First-principles data

r2SCAN gives Sr2UNiO6 (Fm-3m) a largest atomic spin magnetic moment of 1.591 μ_B.
PBEsol+U predicts that Rb2MgMnF6 (P4/mmm) (biaxial ε∥ = +1.5%, (001) plane) (remark: not the ground state) has a largest atomic spin magnetic moment of 4.688 μ_B.
LDA+U predicts that KMnVF6 (P312) has a largest atomic spin magnetic moment of 4.545 μ_B.
LDA gives murdochite-type Mg6MnO8 ([001] axis strained uniaxially by +0.5%) a largest atomic spin magnetic moment of 2.655 μ_B.
r2SCAN+rVV10 predicts that MoVTe4 (P-3m1) (biaxial ε∥ = -2%, (0001) plane) has a largest atomic spin magnetic moment of 1.166 μ_B, an energy relative to the unstrained structure of 9.552 meV per atom and an avg. in-plane stress (+ = tension) of -2.998 GPa.
PBEsol gives Cs3FeS4 (I4/mmm) (remark: not the ground state; doubtful: two programs disagree under PBEsol) a largest atomic spin magnetic moment of 2.756 μ_B.
PBEsol gives ScCr2AlO6 (R3) ([0001] axis strained uniaxially by +0.8%) a largest atomic spin magnetic moment of 2.803 μ_B, a magnetocrystalline anisotropy energy (positive for an easy axis) of -0.001 meV per atom, a magnetocrystalline anisotropy constant K (K > 0 for an easy axis) of -0.024 MJ/m³, a local orbital moment on the most magnetic species of -0.029 μ_B, an energy relative to the unstrained structure of 0.403 meV per atom and a uniaxial stress (+ tensile, − compressive) of 1.865 GPa.
Hartree-Fock predicts that OsHBr2Cl4 (C2/m) has a largest atomic spin magnetic moment of 2.931 μ_B.
LDA gives CrAuSe4 (P2/m) (uud spin arrangement) a largest atomic spin magnetic moment of 2.504 μ_B and an energy relative to the ferromagnetically initialized state of -41.03 meV per Cr atom.
Hartree-Fock predicts that Ba2VO3H (Immm) (under 12 GPa pressure) has a largest atomic spin magnetic moment of 1.917 μ_B.
PBEsol predicts that Mg5CrNi2O8 (P4/mmm) (remark: doubtful: two programs disagree under PBEsol) has a largest atomic spin magnetic moment of 2.804 μ_B.
r2SCAN predicts that Ti4IrCo (P4/mmm) (remark: doubtful) has a largest atomic spin magnetic moment of 1.111 μ_B.
TPSSh gives β-oxygen (O) (under 1 GPa pressure) a largest atomic spin magnetic moment of 0.812 μ_B.
PBEsol predicts that TlCrF6 (R-3) ((0001) biaxial strain, ε∥ = +1.5%, ε⊥ = 0) has a largest atomic spin magnetic moment of 2.707 μ_B, a magnetocrystalline anisotropy energy (positive for an easy axis) of -0.004 meV per atom, a magnetocrystalline anisotropy constant K (K > 0 for an easy axis) of -0.042 MJ/m³, a local orbital moment on the most magnetic species of -0.045 μ_B, an energy relative to the unstrained structure of -0.147 meV per atom and an avg. in-plane stress (+ = tension) of 0.722 GPa.
PBEsol+SOC gives Ir3Co (C2/m) (magnetic configuration: parallel) a largest atomic spin magnetic moment of 1.095 μ_B and a max. abs. orbital moment on a single atom of 0.038 μ_B.
r2SCAN gives β-MnO2 (P42/mnm) (+1.5% biaxial strain in the (001) plane) a largest atomic spin magnetic moment of 2.406 μ_B, an energy relative to the unstrained structure of 5.858 meV per atom and an avg. in-plane stress (+ = tension) of 6.676 GPa. Experiment gives unstrained MnO2 (P42/mnm) an ordered moment of 2.34 μB (for Mn).
v2-sregTM gives Rb2UBr6 (Fm-3m) ((001) biaxial strain, ε∥ = +4.5%, ε⊥ = 0) a largest atomic spin magnetic moment of 2.110 μ_B.
TM predicts that Sr2LuFeO6 (Fm-3m) (+2% biaxial strain in the (001) plane, other dimensions held) (remark: not the ground state) has a largest atomic spin magnetic moment of 2.369 μ_B.
optB86b-vdW predicts that CuCr4AlSe8 (F-43m) ([110] axis strained uniaxially by +2%) has a largest atomic spin magnetic moment of 2.924 μ_B.
HISS gives KNaMnCl6 (P312) a largest atomic spin magnetic moment of 3.337 μ_B.
HSE06 gives RhCoPtAl (Pmmm) (spins up-up-down) a largest atomic spin magnetic moment of 2.339 μ_B.
BEEF-vdW gives CoCu3 (P4/nmm) (remark: doubtful) a largest atomic spin magnetic moment of 1.525 μ_B.
PBEsol+SOC gives RbLiRhF6 (P312) a largest atomic spin magnetic moment of 0.427 μ_B and a max. abs. orbital moment on a single atom of 0.483 μ_B.
LDA gives Cs2MnF6 (P-3m1) (biaxial ε∥ = +2%, (0001) plane) a largest atomic spin magnetic moment of 2.636 μ_B, an energy relative to the unstrained structure of 2.147 meV per atom and an avg. in-plane stress (+ = tension) of 1.323 GPa.